DFT results

compound; space group; system; method; calculated band gap [eV]; experimental value
tetragonal germanium dioxide; -; +1% biaxial strain in the (100) plane; HSE06@PBE; 2.8; unstrained GeO2 (rutile, P42/mnm): band gap = 4.68 eV (10 K, optical absorption)
Cd2SnGeO6; R3; -; GGA-PBE; 1.1; -
Ga2AlP3; I-4m2; -2.4% biaxial strain in the (001) plane, other dimensions held; GW (G0W0 from PBEsol); 2.1; -
Ta2NS; Amm2; +2.4% uniaxial strain along [010], other dimensions held; GGA-PBE; 0.0; -
HfNb4C5; R-3m; -1.2% biaxial strain in the (0001) plane; vdW-DF-C09; 0.0; -
Fe2PtNi; R-3m; -; PW91; 0.0; -
ZrI2 (zirconium diiodide); -; 2D sheet; GLLB-SC; 0.8; -
RbAgO; I4/mmm; -; HSE; 2.8; -
KLaHfO4; P4/nmm; -; HSE; 5.1; -
YAlIn2N4; Pmm2; on the lattice of YSc2AlN4; mBJ; 1.5; -
SbGaN2; P-4m2; -; r²SCAN; 0.0; -
Ta2Nb2CN3; I4/mmm; +3% biaxial strain in the (001) plane; optB88-vdW; 0.0; -